Calculated properties

At the HSE level, YNbO$_{4}$ (space group P2/c, No. 13) shows a calculated E$_{g}$ (direct) of 5.327 eV. Measurements on YNbO4 (monoclinic fergusonite, C2/c) find a band gap of 4.56 eV (powder, 300 K, diffuse reflectance).
According to GGA-PBEsol, Y$_{2}$VAsO$_{8}$ (space group I-4m2, No. 119) has a total (electronic + ionic) dielectric constant of 11.